rigid-ion Morse (force field) predicts that MgO (P63mc) (remark: without LO-TO splitting) has a top zone-centre optical mode of 719 cm⁻¹. Experiment gives MgO (rocksalt, Fm-3m) a highest zone-centre phonon of 401 cm⁻¹ (powder, IR absorption). r2SCAN meta-GGA gives In2AlP2As (I-4m2) ((001) plane strained biaxially by +1.6%, remaining dimensions unchanged) (remark: without LO-TO splitting) a top zone-centre optical mode of 385 cm⁻¹. HSE06 hybrid DFT predicts that NbZn2Ga (P4/mmm) (ε = -2.25% along [100], all other strain components zero) (remark: without LO-TO splitting) has a top zone-centre optical mode of 264 cm⁻¹. HSE06 hybrid DFT gives Ag2GaBO4 (I-4) (ε_biax = +0.75% in the (001) plane) (remark: without LO-TO splitting) a top zone-centre optical mode of 886 cm⁻¹. GAM gives Ba2Mg2P2O (I4/mmm) (remark: without LO-TO splitting) a top zone-centre optical mode of 388 cm⁻¹. WC gives Cs3Li3Sb2 (R-3m) (remark: without LO-TO splitting) a top zone-centre optical mode of 458 cm⁻¹. DFT-LDA gives W2IrRu (P4/mmm) (remark: without LO-TO splitting) a top zone-centre optical mode of 222 cm⁻¹. PET-OMAD-S (machine-learned potential) predicts that InCuHfSe3 (Cmcm) (remark: without LO-TO splitting) has a top zone-centre optical mode of 211 cm⁻¹. DFT (PBEsol) predicts that LiCd2GaS4 (I-42m) (ε_biax = -3% in the (001) plane) (remark: without LO-TO splitting) has a top zone-centre optical mode of 377 cm⁻¹. PET-MAD-S 1.6 (machine-learned potential) predicts that Fr2AgGaF6 (Fm-3m) (ε_biax = +0.75% in the (111) plane) (remark: without LO-TO splitting) has a top zone-centre optical mode of 464 cm⁻¹. DFT (PBEsol) gives Sc2InN3 (I4/mmm) (P = 5 GPa) (remark: without LO-TO splitting) a top zone-centre optical mode of 588 cm⁻¹. HSE06 hybrid DFT gives Hf4TaW3Si4 (I-42m) (-2.25% biaxial strain in the (001) plane) (remark: without LO-TO splitting) a top zone-centre optical mode of 394 cm⁻¹. PET-OMAD-S (machine-learned potential) predicts that KCuInGaTe4 (I-4) (remark: without LO-TO splitting) has a top zone-centre optical mode of 208 cm⁻¹. PET-OMat-S (machine-learned potential) predicts that Mg2YPd2 (I4/mmm) (using the Mg2YNi2 cell parameters) (remark: without LO-TO splitting) has a top zone-centre optical mode of 373 cm⁻¹. MACE-MPA-0 (machine-learned potential) predicts that Hf4N3O (Cmmm) (remark: without LO-TO splitting) has a top zone-centre optical mode of 499 cm⁻¹. MACE-MPA-0 (machine-learned potential) gives K2PbI4 (C2/m) (using the Rb2PbI4 cell parameters) (remark: without LO-TO splitting) a top zone-centre optical mode of 99 cm⁻¹. DFT (PBEsol) gives Li2TiN2 (P-3m1) (remark: without LO-TO splitting) a top zone-centre optical mode of 689 cm⁻¹. optPBE-vdW gives BaCd2O3 (P-3m1) (remark: without LO-TO splitting) a top zone-centre optical mode of 422 cm⁻¹. PET-MAD-S 1.6+D3(BJ) (machine-learned potential) predicts that Sn5PbAs6 (Cm) (remark: without LO-TO splitting) has a top zone-centre optical mode of 234 cm⁻¹. r2SCAN meta-GGA gives TaVSi2Sb2 (P4mm) (remark: without LO-TO splitting) a top zone-centre optical mode of 386 cm⁻¹. DFT (PBEsol) predicts that LaLu3S8 (P1) (remark: without LO-TO splitting) has a top zone-centre optical mode of 497 cm⁻¹. r2SCAN meta-GGA gives CoB (Pnma) ([001], [010] shear strain component = +1.5%) (remark: without LO-TO splitting) a top zone-centre optical mode of 738 cm⁻¹. N12 predicts that Au2Ga2Te3Se (C2) (ε_biax = -3.6% in the (001) plane) (remark: without LO-TO splitting) has a top zone-centre optical mode of 228 cm⁻¹. Stillinger-Weber (force field) gives Cd4Hg3S6Se (R3m) (P = 2 GPa) (remark: without LO-TO splitting) a top zone-centre optical mode of 386 cm⁻¹. r2SCAN meta-GGA gives Li2SiS3 (Cmc21) (at 6 GPa) (remark: without LO-TO splitting) a top zone-centre optical mode of 627 cm⁻¹. r²SCAN+D3(BJ) predicts that Sn3S4Se2 (C2/m) (remark: without LO-TO splitting) has a top zone-centre optical mode of 327 cm⁻¹. PET-OMAD-S+D3(BJ) (machine-learned potential) predicts that InGa3Al2P6 (C222) (remark: without LO-TO splitting) has a top zone-centre optical mode of 436 cm⁻¹. HSE06 hybrid DFT gives K2HgSnSe4 (I-42m) (ε_biax = +3% in the (001) plane) (remark: without LO-TO splitting) a top zone-centre optical mode of 242 cm⁻¹. DFT (PBEsol) gives RbScGeCl6 (P312) (ε_biax = -0.75% in the (10-10) plane) (remark: without LO-TO splitting) a top zone-centre optical mode of 306 cm⁻¹. MACE-MPA-0 (machine-learned potential) gives Mn2Ge (P63/mmc) ([0001], [11-20] shear strain component = +4.5%) (remark: without LO-TO splitting) a top zone-centre optical mode of 250 cm⁻¹. DFT (PBEsol) predicts that Al6P5As (C222) (remark: without LO-TO splitting) has a top zone-centre optical mode of 443 cm⁻¹. r2SCAN meta-GGA gives Ba2AsI (R-3m) (remark: without LO-TO splitting) a top zone-centre optical mode of 138 cm⁻¹.